Compound & Symmetry & Case & Method & Remark & Result & measured \\
\hline
cobalt technetium oxide Co2Tc2O7 & I4_1/amd & - & PBE+U & - & E_form -1.6 eV atom⁻¹ & - \\
NaCl-type YTe & - & - & DFT-LDA & - & bulk modulus B0 75 GPa & bulk modulus = 67 GPa (powder, high-pressure energy-dispersive XRD) \\
strontium titanium molybdenum oxide Sr2TiMoO6 & P4/mmm & - & GGA-PBEsol & - & lattice parameter along the a axis 3.909 Å; cell length c 7.913 Å; ρ_calc 5.699 g/cm³; avg. NN distance rNN 2.106 Å & - \\
thallium sodium iodide TlNaI2 & P4/mmm & - & GGA-PBE & - & computed minimum direct energy gap 2.532 eV & - \\
intermetallic NiAl2 & P-3m1 & - & MACE-MPA-0 (machine-learned potential) & - & E_form -0.3 eV atom⁻¹ & - \\
manganese cobalt oxide Mn3Co2O5 & R-3m & (11-20)-plane biaxial strain: -2.25%, cell clamped out of plane & GGA-PBE & - & DOS within ~0.2 eV of EF 0.809 states/eV per atom; spin polarization near the Fermi level -15.17 %; maximum spin magnetic moment on a single atom 4.139 μ_B; strain energy Es 9.554 meV/atom; direction-averaged in-plane stress σip (positive for tension) -7.172 GPa & - \\
ordered ZnS0.5Se0.5 & P-4m2 & (001)-plane biaxial strain: +2%, cell clamped out of plane & CHGNet 0.3.0 (machine-learned potential) & - & strain energy Es 4.385 meV/atom; direction-averaged in-plane stress σip (positive for tension) 1.885 GPa & - \\
Yb2RbTlS2Se2 & R3m & (0001)-plane biaxial strain: -2.4% & PET-OMat-S (machine-learned potential) & - & V/N 27 Å3/atom & - \\
ordered In0.25Ga0.75N & Pm & - & PBEsol0 & - & computed minimum direct energy gap 2.611 eV & In0.25Ga0.75N (alloy, wurtzite, P63mc): band gap = 2.71 eV (film, spectroscopic ellipsometry) \\
ordered WSe0.5Te1.5 & P-6m2 & P3m1 site ordering, fraction of unlike pairs = 0% & rVV10 & doubtful: the gap is so narrow that the bands may be inverted & hole conductivity effective mass (directional harmonic mean) 0.606 m_0 & - \\
MoSSe & P-6m2 & external pressure of 1 GPa & GFN1-xTB (tight binding) & doubtful: it relaxed to a cell whose proportions differ from the given one's by over 8%; without LO-TO splitting & highest Γ-point phonon frequency 393 1/cm & MoSSe (Janus 2H-type monolayer, P3m1): highest zone-centre phonon = 444 cm⁻¹ (monolayer, 10 K, Raman) \\
ZnSiN2 & P3m1 & - & GGA-PBE & doubtful & E_form -0.5 eV atom⁻¹ & - \\
MnSO4 & Cmcm & - & HSE03 & - & maximum spin magnetic moment on a single atom 4.625 μ_B & ordered moment = 4.8 μB (for Mn, 4.2 K, neutron powder diffraction) \\
GeGa2Te4 & I-4m2 & - & DFT-LDA & - & DOS within ~0.2 eV of EF 0.627 states/eV per atom & - \\
potassium zinc phosphide K4ZnP2 & R-3m & (0001)-plane biaxial strain: +0.5% & HSE06@PBE & - & computed minimum direct energy gap 1.742 eV & - \\
molybdenum arsenide MoAs & P6_3/mmc & - & PET-OMat-S (machine-learned potential) & - & V/N 16 Å3/atom & - \\
ZrPtSi2 & Pmn21 & -3% biaxial strain in the (001) plane & GGA-PBEsol & - & maximum first-shell bond length around zirconium 3.545 Å; εzz (z normal to the (001) plane) 3.712 % & - \\
GeBi3SbS7 & P3m1 & (0001)-plane biaxial strain: -2% & DFT-LDA & doubtful: the gap is so narrow that the bands may be inverted & hole conductivity effective mass (directional harmonic mean) 0.114 m_0 & - \\
lithium phosphide Li2P3 & C2/m & - & PBE+D3(BJ) & - & computed E_gap 0.8 eV & - \\
intermetallic Nb2Mo4IrPt & Pm & under uniaxial strain of -0.8% in the [010] direction & PW91 & - & DOS within ~0.2 eV of EF 1.154 states/eV per atom; strain energy Es 1.309 meV/atom; applied uniaxial stress (σ > 0 for tension) -3.197 GPa & - \\
L12 Fe3Ga & Pm-3m & spins ferromagnetic & PW91 & - & magnetic moment 1.7 Bohr magnetons per atom & - \\
CdHgSSe & P3m1 & - & vdW-DF-cx & - & V/N 27 Å3/atom & - \\
MoPAs & Cm & +1.6% uniaxial strain along [100] & r²SCAN & - & V/N 16 Å3/atom & - \\
rock-salt GeTe & - & external pressure of 4 GPa & WC & - & V/N 25 Å3/atom & GeTe (Fm-3m) at ambient pressure: volume = 26.81 Å³/atom (diffraction) \\